Computed values

According to HSE06, platinum diselenide in No. 164 (remark: it relaxed far from the starting structure) has a ΔE_f of -0.49 eV/atom.
At the r2SCAN+rVV10 level, chalcopyrite copper aluminum diselenide shows a ΔE_f of -0.74 eV/atom.
According to r2SCAN+rVV10, corrected for spin-orbit coupling, Rb3Sb2Br9 in P-3m1 has a ΔE_f of -1.27 eV/atom.
In the lab, Fe2B (I4/mcm) shows a formation enthalpy of -71.2 kJ/mol (tetragonal). At the B3LYP level, tetragonal diiron boride shows a ΔE_f of -0.09 eV/atom.
When Na3Sb (P63/mmc) is measured, the formation enthalpy is -197.6 kJ/mol. At the RPBE level, hexagonal Na3Sb in P63/mmc shows a ΔE_f of -0.44 eV/atom.
Experimentally, PbMoO4 (I41/a) has a formation enthalpy of -249.9 kcal/mol (298 K). According to revTPSS, wulfenite (lead molybdate) has a ΔE_f of -1.75 eV/atom.
When TlSe (I4/mcm) is measured, the formation enthalpy is -61.3 kJ/mol (298 K). According to vdW-DF-cx, tetragonal thallium monoselenide has a ΔE_f of -0.26 eV/atom.
As measured, FeCr2O4 (Fd-3m) has a formation enthalpy of -1459 kJ/mol (298 K). According to PBE0, iron chromite in No. 227 has a ΔE_f of -2.20 eV/atom.
Experiment gives HfO2 (P21/c) a formation enthalpy of -1144.7 kJ/mol (monoclinic, 298 K). At the revPBE level, monoclinic hafnium oxide in No. 14 shows a ΔE_f of -3.29 eV/atom.
According to HSEsol, diiron arsenide in No. 129 has a ΔE_f of -0.10 eV/atom.
At the optB86b-vdW level, HfPtSn in No. 216 shows a ΔE_f of -0.96 eV/atom.
According to r2SCAN+D3, Yb2Ni12P7 in No. 174 has a ΔE_f of -0.82 eV/atom.
At the r2SCAN+rVV10 level, La3LuSe6 in No. 58 shows a ΔE_f of -2.31 eV/atom.
When LiTaO3 (R3c) is measured, the formation enthalpy is -1419.2 kJ/mol, or -2.9418 eV/atom (hexagonal, 298 K). At the r2SCAN+D3 level, ferroelectric lithium tantalate in No. 161 shows a ΔE_f of -2.97 eV/atom.
When Ti2O3 (R-3c) is measured, the formation enthalpy is -367 kcal/mol (corundum). According to vdW-DF2, corundum-type Ti2O3 in R-3c has a ΔE_f of -3.20 eV/atom.
Measurements on CrBr3 (R-3) find a formation enthalpy of -427 kJ/mol (298 K). According to optB86b-vdW, chromium tribromide in No. 148 has a ΔE_f of -0.80 eV/atom.
At the vdW-DF-cx level, EuGa2Se4 in No. 70 shows a ΔE_f of -1.02 eV/atom.
Experimentally, ReCl3 (R-3m) has a formation enthalpy of -264 kJ/mol (298 K). According to RPBE, rhenium trichloride in No. 166 (remark: it relaxed far from the starting structure) has a ΔE_f of -0.66 eV/atom.
In experiments on Ni2MnIn (Fm-3m), the formation enthalpy is -0.2539 eV/atom (298 K, direct reaction calorimetry). At the AM05 level, Ni2MnIn in Fm-3m shows a ΔE_f of -0.07 eV/atom.
At the HSE06+D3 level, Cu4O3 in No. 141 shows a ΔE_f of -0.52 eV/atom.
In the lab, Zn4Si2O7(OH)2·H2O (Imm2) shows a formation enthalpy of -3865 kJ/mol for Zn4Si2H4O10 (298.15 K, melt solution calorimetry). At the rev-vdW-DF2 level, hemimorphite (Zn4Si2O7(OH)2·H2O) shows a ΔE_f of -1.79 eV/atom.
At the optB88-vdW level, titanium oxybromide in No. 59 shows a ΔE_f of -2.31 eV/atom.
According to r2SCAN+rVV10, Mo5Ge3 in No. 193 has a ΔE_f of -0.02 eV/atom.
In the lab, CaNb2O6 (Pbcn) shows a formation enthalpy of -2675.2 kJ/mol (298 K). According to PBE+D3, columbite calcium metaniobate has a ΔE_f of -2.90 eV/atom.
According to BEEF-vdW, terbium indate in No. 185 has a ΔE_f of -2.59 eV/atom.
Experiment gives MnCO3 (R-3c) a formation enthalpy of -211.1 kcal/mol (298 K, precipitated). At the vdW-DF3-opt2 level, rhodochrosite (MnCO3) in R-3c shows a ΔE_f of -1.54 eV/atom.
At the vdW-DF-cx level, A15 Cr3Ir shows a ΔE_f of -0.06 eV/atom.
Experimentally, NdN (Fm-3m) has a formation enthalpy of -327 kJ/mol (rock salt). At the PBEsol level, neodymium nitride in No. 225 shows a ΔE_f of -1.47 eV/atom.
According to OFR2, Th2Se5 in No. 60 has a ΔE_f of -1.69 eV/atom.
According to r2SCAN, monoclinic thallium gallium diselenide has a ΔE_f of -0.69 eV/atom.
At the r2SCAN level, defect chalcopyrite zinc thiogallate in No. 82 shows a ΔE_f of -0.89 eV/atom.
According to vdW-DF2, Bi12SiO20 in I23 has a ΔE_f of -1.54 eV/atom.